Calculations on Cs3RbCl2Br2 (I4/mmm) with PBE yield a volume of 45.7 Å3/atom.
With WC, we obtain for cubic Ca3NAs a volume of 20.9 Å3/atom. Measurements on Ca3NAs (Pnma) find a volume of 21.54 Å³/atom (diffraction).
With MACE-MPA-0 (machine-learned potential), we obtain for chalcopyrite-type zinc tin phosphide a volume of 23.4 Å3/atom.
Calculations on Ba5SrGaBiO2 (Pmm2) with r2SCAN+rVV10 yield a volume of 30.9 Å3/atom.
With PET-MAD-S 1.6 (machine-learned potential), we obtain for CsKH2F4 (I422) a volume of 16.2 Å3/atom.
With PBEsol, we obtain for Ca4TeSe3 (Pm-3m) a volume of 26.9 Å3/atom.
Calculations on RuNi2Si6 (P-3m1) with PET-OMat-S (machine-learned potential) yield a volume of 14.0 Å3/atom.
With r2SCAN, we obtain for ZrVC2 (R-3m) a volume of 10.9 Å3/atom.
With PET-OMAD-S (machine-learned potential), we obtain for Ge4Si (C2/m) a volume of 22.1 Å3/atom.
Calculations on Cu3RhCo2Al6 (Cmmm) with PET-OMat-S (machine-learned potential) yield a volume of 12.7 Å3/atom.
Calculations on aluminum monoselenide (C2/m) with r2SCAN+D3(BJ) yield a volume of 26.2 Å3/atom.
Calculations on B2 LiMg with PBEsol (remark: doubtful) yield a volume of 19.9 Å3/atom.
Calculations on Al2Ga4Se3S3 (Cm) with PBE+D3(BJ) yield a volume of 23.0 Å3/atom.
With PBE, we obtain for Si5Ge3 (P-43m) a volume of 21.7 Å3/atom.
Calculations on galena (PbS) (Fm-3m) with rSCAN yield a volume of 26.4 Å3/atom. In experiments on PbS (Fm-3m), the volume is 26.06 Å³/atom (250 K, diffraction).
With MACE-MPA-0 (machine-learned potential), we obtain for Ta5NbN6 (P-62m) a volume of 11.2 Å3/atom.